Calculated properties

trigonal Zr30In5Bi18O [P-31m, trigonal] by DFT (r2SCAN) → atomic volume 22.9 A^3/atom
cubic BaSrMgMoO6 [F-43m, cubic] by DFT (r2SCAN) → atomic volume 12.8 A^3/atom
triclinic Ba23HgMo8O48 [P-1, triclinic] by r2SCANh → atomic volume 16.5 A^3/atom
monoclinic ordered Ba0.75Sr0.25Te0.5Se0.5 [Pm, monoclinic] by r2SCAN+rVV10 → atomic volume 38.0 A^3/atom
cubic SrZn12 [Fm-3c, cubic] by DFT (r2SCAN) → atomic volume 16.3 A^3/atom
orthorhombic LiCu3SiTe4 [Pnma, orthorhombic] by DFT (r2SCAN) → atomic volume 24.6 A^3/atom
tetragonal beryllium carbonate [P4122, tetragonal] by DFT (r2SCAN) → atomic volume 10.1 A^3/atom
SbB4As3O16 [I-4] by DFT (r2SCAN) → atomic volume 11.8 A^3/atom
RhBi2 [I4/mmm] by r2SCAN+rVV10 → atomic volume 24.1 A^3/atom [measured: RhBi2 (P21/c): volume 24.14 Å³/atom (diffraction)]
trigonal CuMg2ScO4 [P-3m1, trigonal] by DFT (r2SCAN) → atomic volume 12.2 A^3/atom
orthorhombic barium orthothiosilicate [Pnma, orthorhombic] by DFT (r2SCAN) → atomic volume 26.5 A^3/atom
GaAl3N4 [Cmcm] by hybrid DFT (HSE06) → atomic volume 11.1 A^3/atom